{"compound": "BaCu2Se2", "space_group": "No. 139", "method": "DFT-r2SCAN", "lattice constant a [Å]": 4.041, "lattice parameter c [Å]": 13.18, "ρ [g cm⁻³]": 6.517, "average nearest-neighbor distance [Å]": 2.680, "minimum first-shell distance around Se [Å]": 2.504, "d_max from Se to its first coordination shell [Å]": 2.504, "experimental value": "a = 4.04 Å"}
{"compound": "hexagonal diamond Si", "space_group": "P63/mmc", "method": "DFT-r2SCAN", "lattice constant a [Å]": 3.830, "lattice parameter c [Å]": 6.335, "ρ [g cm⁻³]": 2.318, "average nearest-neighbor distance [Å]": 2.351, "minimum first-shell distance around Si [Å]": 2.351, "d_max from Si to its first coordination shell [Å]": 2.369, "experimental value": "a = 3.8, c = 6.28 Å (δ-Si, α-La type, decompressed from β-Si); Si (amorphous): density = 2.3 g/cm³ (298 K)"}
{"compound": "HfPtSi", "space_group": "F-43m", "system": "+0.75% biaxial strain in the (111) plane", "method": "DFT-PBEsol", "lattice constant a [Å]": 6.068, "ρ [g cm⁻³]": 11.95, "average nearest-neighbor distance [Å]": 2.608, "minimum first-shell distance around Si [Å]": 2.603, "d_max from Si to its first coordination shell [Å]": 2.635, "out-of-plane strain normal to (111) [%]": -0.604}
{"compound": "marcasite-type P2Ru", "space_group": "No. 58", "method": "DFT-PBEsol", "lattice constant a [Å]": 5.102, "b lattice parameter [Å]": 5.869, "lattice parameter c [Å]": 2.862, "ρ [g cm⁻³]": 6.318, "average nearest-neighbor distance [Å]": 2.270, "experimental value": "a = 5.117, b = 5.891, c = 2.871 Å (diffraction, on the paper's own axes), density = 6.26 g/cm³ (loellingite, 298 K)"}
{"compound": "fluorite-type PtSn2", "space_group": "Fm-3m", "method": "DFT-PBEsol", "lattice constant a [Å]": 6.458, "ρ [g cm⁻³]": 10.67, "average nearest-neighbor distance [Å]": 2.796, "experimental value": "a = 6.425 Å (fluorite type)"}
{"compound": "CsCl-type AgLi", "method": "DFT-PBEsol", "lattice constant a [Å]": 3.104, "ρ [g cm⁻³]": 6.373, "average nearest-neighbor distance [Å]": 2.688, "experimental value": "a = 3.168 Å (X-ray diffraction), density = 5.99 g/cm³ (CsCl type)"}
{"compound": "fcc Pd", "system": "P = 15 GPa", "method": "DFT-PBEsol", "lattice constant a [Å]": 3.796, "ρ [g cm⁻³]": 12.93, "average nearest-neighbor distance [Å]": 2.684, "minimum first-shell distance around Pd [Å]": 2.684, "d_max from Pd to its first coordination shell [Å]": 2.684, "relative change in volume ΔV/V_0 [%]": -6.017, "experimental value": "Pd (Fm-3m) at ambient pressure: density = 12.02 g/cm³ (wrought metal); Pd (fcc, Fm-3m) at ambient pressure: a = 3.89 Å (298 K)"}
{"compound": "BaHgO2", "space_group": "No. 166", "method": "DFT-PBEsol", "lattice constant a [Å]": 4.114, "lattice parameter c [Å]": 19.27, "ρ [g cm⁻³]": 6.526, "average nearest-neighbor distance [Å]": 2.140, "experimental value": "a = 4.099, c = 19.355 Å (powder, diffraction)"}
{"compound": "L10 AuCu", "space_group": "No. 123", "system": "P = 9 GPa", "method": "DFT-PBEsol", "lattice constant a [Å]": 2.787, "lattice parameter c [Å]": 3.495, "ρ [g cm⁻³]": 15.94, "average nearest-neighbor distance [Å]": 2.634, "minimum first-shell distance around Au [Å]": 2.634, "d_max from Au to its first coordination shell [Å]": 2.787, "experimental value": "AuCu (tetra-auricupride, P4/mmm) at ambient pressure: density = 15.03 g/cm³; AuCu (P4/mmm) at ambient pressure: a = 2.8, c = 3.67 Å (X-ray diffraction)"}
{"compound": "GaInN3Sc", "space_group": "No. 156", "system": "biaxially strained by +1.5% in the (0001) plane", "method": "DFT-PBEsol", "lattice constant a [Å]": 3.211, "lattice parameter c [Å]": 7.571, "ρ [g cm⁻³]": 6.670, "average nearest-neighbor distance [Å]": 2.221, "minimum first-shell distance around Ga [Å]": 2.186, "d_max from Ga to its first coordination shell [Å]": 2.196}
{"compound": "WC-type NNb", "space_group": "No. 187", "method": "DFT-PBEsol", "lattice constant a [Å]": 2.934, "lattice parameter c [Å]": 2.855, "ρ [g cm⁻³]": 8.342, "average nearest-neighbor distance [Å]": 2.215, "experimental value": "a = 2.95 Å (WC type, Nb-rich limit of homogeneity range); NNb (cubic, Fm-3m): density = 8.36 g/cm³ (theoretical density)"}
{"compound": "rock-salt ZrC", "space_group": "Fm-3m", "method": "DFT-PBEsol", "lattice constant a [Å]": 4.669, "ρ [g cm⁻³]": 6.737, "average nearest-neighbor distance [Å]": 2.334, "experimental value": "a = 4.68 Å (fcc), density = 6.73 g/cm³ (cubic, 293 K)"}
{"compound": "InAl2NAs2", "space_group": "I-4m2", "method": "DFT-PBEsol", "lattice constant a [Å]": 3.841, "lattice parameter c [Å]": 15.43, "ρ [g cm⁻³]": 4.854, "average nearest-neighbor distance [Å]": 2.254}
{"compound": "alpha-Ti", "system": "P = 1.5 GPa", "method": "DFT-PBEsol", "lattice constant a [Å]": 2.890, "lattice parameter c [Å]": 4.568, "ρ [g cm⁻³]": 4.812, "average nearest-neighbor distance [Å]": 2.828, "minimum first-shell distance around Ti [Å]": 2.828, "d_max from Ti to its first coordination shell [Å]": 2.890, "experimental value": "Ti (P63/mmc) at ambient pressure: density = 4.5 g/cm³ (298 K); Ti (α, hcp, P63/mmc) at ambient pressure: a = 2.95, c = 4.683 Å (commercially pure)"}
{"compound": "Cr", "space_group": "Im-3m", "method": "DFT-PBEsol", "lattice constant a [Å]": 2.812, "ρ [g cm⁻³]": 7.765, "average nearest-neighbor distance [Å]": 2.435, "mean bond length at the Cr site for 8-fold coordination [Å]": 2.435, "experimental value": "a = 2.885 Å (293 K, X-ray diffraction), density = 7.19 g/cm³ (at STP)"}
{"compound": "rocksalt InN", "method": "DFT-PBEsol", "lattice constant a [Å]": 4.650, "ρ [g cm⁻³]": 8.511, "average nearest-neighbor distance [Å]": 2.325, "mean bond length at the In site for 6-fold coordination [Å]": 2.325, "experimental value": "InN (P63mc): density = 6.81 g/cm³ (298 K)"}
{"compound": "YNiSb", "space_group": "F-43m", "method": "DFT-PBEsol", "lattice constant a [Å]": 6.272, "ρ [g cm⁻³]": 7.252, "average nearest-neighbor distance [Å]": 2.716, "mean bond length at the Y site for 4-fold coordination [Å]": 2.716, "experimental value": "a = 6.312 Å (diffraction)"}
{"compound": "NaZnSb", "space_group": "P4/nmm", "method": "DFT-PBEsol", "lattice constant a [Å]": 4.394, "lattice parameter c [Å]": 7.401, "ρ [g cm⁻³]": 4.883, "average nearest-neighbor distance [Å]": 2.903, "minimum first-shell distance around Zn [Å]": 2.745, "d_max from Zn to its first coordination shell [Å]": 2.745, "experimental value": "a = 4.442 Å"}
{"compound": "zincblende AsGa", "space_group": "No. 216", "method": "DFT-PBEsol", "lattice constant a [Å]": 5.663, "ρ [g cm⁻³]": 5.289, "average nearest-neighbor distance [Å]": 2.452, "experimental value": "a = 5.654 Å (zincblende), density = 5.32 g/cm³ (semi-insulating)"}
{"compound": "B2NP", "space_group": "No. 115", "system": "+0.5% strain applied along the [001] axis", "method": "DFT-r2SCAN", "lattice constant a [Å]": 2.899, "lattice parameter c [Å]": 4.157, "ρ [g cm⁻³]": 3.166, "average nearest-neighbor distance [Å]": 1.739, "minimum first-shell distance around N [Å]": 1.689, "d_max from N to its first coordination shell [Å]": 1.689}
{"compound": "As2CuY", "space_group": "No. 129", "method": "DFT-PBEsol", "lattice constant a [Å]": 3.867, "lattice parameter c [Å]": 9.697, "ρ [g cm⁻³]": 6.925, "average nearest-neighbor distance [Å]": 2.650, "experimental value": "a = 3.888, c = 9.881 Å (293 K, diffraction)"}
{"compound": "antifluorite Na2Te", "method": "DFT-PBEsol", "lattice constant a [Å]": 7.237, "ρ [g cm⁻³]": 3.042, "average nearest-neighbor distance [Å]": 3.134, "minimum first-shell distance around Na [Å]": 3.134, "d_max from Na to its first coordination shell [Å]": 3.134, "experimental value": "a = 7.31 Å (fluorite, X-ray diffraction), density = 2.93 g/cm³ (fluorite, X-ray)"}
{"compound": "Al2AsGaP2", "space_group": "No. 8", "method": "DFT-PBEsol", "lattice constant a [Å]": 12.97, "b lattice parameter [Å]": 3.913, "lattice parameter c [Å]": 5.527, "ρ [g cm⁻³]": 3.410, "average nearest-neighbor distance [Å]": 2.377, "conventional-cell β [°]": 115.2}
{"compound": "CaMg2N2", "space_group": "No. 164", "method": "DFT-PBEsol", "lattice constant a [Å]": 3.525, "lattice parameter c [Å]": 6.038, "ρ [g cm⁻³]": 2.982, "average nearest-neighbor distance [Å]": 2.208, "experimental value": "a = 3.54, c = 6.091 Å"}